DFT results

optB86b-vdW gives tetragonal BeCuAgSnTe4 (space group I-4) an atomic volume of 28.6 Å³/atom.

When unstrained NbB (Cmcm) is measured, the volume is 11.39 Å³/atom (diffraction). r2SCAN+D3(BJ) predicts that CrB-type niobium monoboride (-0.8% biaxial strain in the (001) plane) has an atomic volume of 11.1 Å³/atom.

PET-OMAD-S (machine-learned potential) gives In2NAs (space group P-4m2) an atomic volume of 21.1 Å³/atom.

HSE06 gives tetragonal Ag2CdSnS4 (space group I-42m) an atomic volume of 24.8 Å³/atom.

optB86b-vdW predicts that hexagonal LaCu2Ni3 (space group P6/mmm) has an atomic volume of 14.5 Å³/atom.

HISS predicts that hexagonal AgGeSb (space group P63mc) (remark: doubtful: it relaxed to a cell whose proportions differ from the given one's by over 8%) has an atomic volume of 24.0 Å³/atom.

r²SCAN gives cubic NbCo2Ti (space group Fm-3m) an atomic volume of 14.0 Å³/atom.

LDA gives monoclinic ZnSc2GeN4 (space group Pm) an atomic volume of 12.5 Å³/atom.

HISS gives Sr4CoCuAg2N2 (space group I4/mmm) an atomic volume of 22.0 Å³/atom.

r2SCAN+rVV10 gives monoclinic MgCdZnTeSe2 (space group Pm) an atomic volume of 27.6 Å³/atom.

LDA gives trigonal ZrPt3S8 (space group P-3m1) (remark: doubtful: it relaxed to a cell whose proportions differ from the given one's by over 8%) an atomic volume of 17.9 Å³/atom.

r²SCAN predicts that orthorhombic Sc2Cd (space group Cmcm) has an atomic volume of 22.8 Å³/atom.

HSE06 predicts that triclinic TiW4 (space group P-1) has an atomic volume of 15.8 Å³/atom.

PET-OMat-S (machine-learned potential) predicts that SrAl2C2 (space group P-3m1) (+2.4% biaxial strain in the (0001) plane) has an atomic volume of 14.9 Å³/atom.

r²SCAN gives cubic Rb2HgZnF6 (space group Fm-3m) an atomic volume of 16.1 Å³/atom.

PET-OMat-S (machine-learned potential) gives B2AsP (space group P-4m2) an atomic volume of 12.8 Å³/atom.

Experiment gives unstrained BNbO4 (I41/amd) a volume of 8.81 Å³/atom (diffraction). GGA-PBEsol predicts that cubic BNbO4 (space group F-43m) (+1% biaxial strain in the (001) plane) has an atomic volume of 18.4 Å³/atom.

GGA-PBEsol gives rhombohedral barium hexafluorostannate (space group R-3m) an atomic volume of 15.0 Å³/atom.

PET-OMAD-S (machine-learned potential) predicts that triclinic Na3InI3Cl3 (space group P1) has an atomic volume of 30.6 Å³/atom.

HSE06 predicts that tetragonal SrAuCuSi2 (space group I-4m2) (+0.8% uniaxial strain along [001]) has an atomic volume of 18.7 Å³/atom.

MACE-MPA-0 (machine-learned potential) gives tetragonal SrCaO2 (space group I41/amd) an atomic volume of 15.9 Å³/atom.

PET-OMAD-S (machine-learned potential) predicts that Rh2PdAuNi4Ge4 (space group I4mm) (+1.6% biaxial strain in the (001) plane) has an atomic volume of 13.4 Å³/atom.

PET-MAD-S 1.6 (machine-learned potential) predicts that cubic Zn2Sn (space group Fm-3m) has an atomic volume of 21.3 Å³/atom.

GFN1-xTB (tight binding) gives Ga4BAs5 (space group R3m) (+0.5% uniaxial strain along [11-20]) an atomic volume of 21.8 Å³/atom.

In experiments on NbAs (I41md), the volume is 17.39 Å³/atom (diffraction). GGA-PBEsol gives tetragonal niobium arsenide (space group P4/nmm) an atomic volume of 16.8 Å³/atom.

BLYP predicts that rhombohedral Ba2La4SO7 (space group R3m) (+4.5% biaxial strain in the (0001) plane) has an atomic volume of 24.1 Å³/atom.

WC predicts that trigonal NaBaLaCl6 (space group P3) has an atomic volume of 25.2 Å³/atom.

r²SCAN gives orthorhombic Ba3SrSbBr5 (space group Imm2) (remark: doubtful: two programs disagree under PBEsol) an atomic volume of 40.7 Å³/atom.

MACE-MPA-0 (machine-learned potential) predicts that monoclinic Na2H2ClF3 (space group Pm) (+1.5% biaxial strain in the (001) plane) has an atomic volume of 15.6 Å³/atom.

r²SCAN predicts that tetragonal B2NP (space group P-4m2) (+1.5% biaxial strain in the (110) plane) has an atomic volume of 8.8 Å³/atom.

HSE06 predicts that Zn4HgSTe4 (space group R3m) has an atomic volume of 28.3 Å³/atom.

HSE06 predicts that K3F2Br (space group Immm) (+1.5% uniaxial strain along [100]) has an atomic volume of 26.1 Å³/atom.